r²SCAN+rVV10 run on Ag2AsCuS4 (I-42m, No. 121) finished: density = 4.86 g cm⁻³, energy relative to competing phases = 53 meV per atom, atomization energy per atom = 3.38 eV/atom
DFT-r2SCAN run on HfVZn2 (Imm2, No. 44) finished: calculated band gap E_g = 0.0 eV
DFT-r2SCAN run on CoN3Sr4 (P21/c, No. 14) finished: formation energy from the elements = -0.7 eV/atom
r²SCAN+rVV10 run on GaNaSn (P63mc, No. 186) finished: atomic volume = 23 A^3/atom
DFT-r2SCAN run on CuLi4O9Si2Ti (P4mm, No. 99) finished: max. atomic moment = 0.66 Bohr magnetons, spontaneous magnetization = 0.00 T, energy by which FM order is favored over the best competing order = -32.2 meV per magnetic atom
r²SCAN+rVV10 run on Sb3ScTe6 (P21/m, No. 11) finished: magnetic moment = 0.0 μ_B/atom
r²SCAN+rVV10 run on S5Sn3 (P21/m, No. 11) finished: formation energy from the elements = -0.5 eV/atom
DFT-r2SCAN run on N4SiZn4 (Pbca, No. 61) finished: magnetic moment = 0.0 μ_B/atom
r²SCAN+U run on CaCr2O4 (C2/m, No. 12) finished: bulk modulus K = 139 GPa; vs expt.: CaCr2O4 (Pnma): bulk modulus 183 GPa (295 K, synchrotron X-ray diffraction to 16.2 GPa)
DFT-r2SCAN run on La3N10Sr2Ti2V2 (I4/mmm, No. 139) finished: density = 5.77 g cm⁻³, energy relative to competing phases = 7 meV per atom, atomization energy per atom = 5.87 eV/atom, DOS(E_F) = 0.09 per eV per atom
r²SCAN+rVV10 run on AlBiSn2 (R3m, No. 160) finished: formation energy from the elements = 0.0 eV/atom
DFT-r2SCAN run on Ca3Ru4Ge4 (I-43m) finished: atomic volume = 20 A^3/atom